Computed values

Formula; Symmetry; System; Functional; Calculated bandgap energy [eV]; measured
orthorhombic GeS; #62; -; HSEsol; 1.90; band gap = 1.59 eV (single crystal, room-temperature absorption)
ScYAl2N4; Pm; on the lattice of ScInAl2N4; DFT-PBE; 2.43; -
hexagonal SnFe₃; #194; spins alternating (0001) planes; WC; 0.00; -
RuFeS4; P2/m; +1.5% biaxial strain in the (010) plane, other dimensions held; DFT-HSE06; 1.81; -
orthorhombic Co₅RuZrGe₆; #35; -3% biaxial strain in the (010) plane; DFT-PBEsol; 0.00; -
monoclinic ZnCd₃S₄; #6; -; SCAN; 1.62; -
rhombohedral MgCsCl₃; #166; -; WC; 5.02; MgCsCl3 (P63/mmc): band gap = 8.5 eV
orthorhombic ZrAg₂BaTe₄; #35; +2% uniaxial strain along [100]; HSE03; 1.75; -
monoclinic Mo₃WO₁₂; #6; +2% uniaxial strain along [100], other dimensions held; vdW-DF-C09; 1.66; -
orthorhombic Al₂NiCo; #65; +1% biaxial strain in the (001) plane, other dimensions held; DFT-PBEsol; 0.00; -
MoSSe; P-3m1; -4.5% biaxial strain in the (0001) plane; HSE06@PBE; 1.19; MoSSe (P3m1): optical gap = 1.78 eV (film, 1 layer, 0 K, photoluminescence of the neutral exciton)
orthorhombic Ge₂Si; #44; at 2 GPa; DFT-HSE06; 1.06; -
InAlSeTe; P3m1; -; GLLB-SC; 1.14; -
monoclinic SnSi₃O₈; #12; -; SCAN; 4.09; -
Fe3Ni2; Fmmm; -0.5% biaxial strain in the (001) plane; LDA (VWN); 0.00; -
orthorhombic HfTiPb₂O₆; #25; -; PBEsol+U; 2.33; -
cubic SnGa; #221; -; WC; 0.00; -
In3GaAs2Sb2; Cm; -1.2% biaxial strain in the (010) plane; DFT-PBEsol; 0.00; -
tetragonal ZrS₂; #137; -; AM05; 0.75; ZrS2 (P-3m1): band gap = 1.82 eV
orthorhombic Sn₂Fe; #69; +1% uniaxial strain along [001]; DFT-PBEsol; 0.00; -
rhombohedral Ge₅SiN₈; #166; +2.25% biaxial strain in the (11-20) plane; HSE06@PBE; 2.66; -
wolframite-type ScTaO4; P2/c; +1.6% biaxial strain in the (100) plane; vdW-DF-C09; 3.97; -
tetragonal ScAgP₂O₇; #119; at 2.5 GPa; DFT-PBEsol; 0.00; -
rhombohedral Al₄C₃; -; +1.6% biaxial strain in the (0001) plane; HSE06@PBE; 2.27; unstrained Al4C3 (R-3m): band gap = 2.3 eV (single crystal, optical absorption)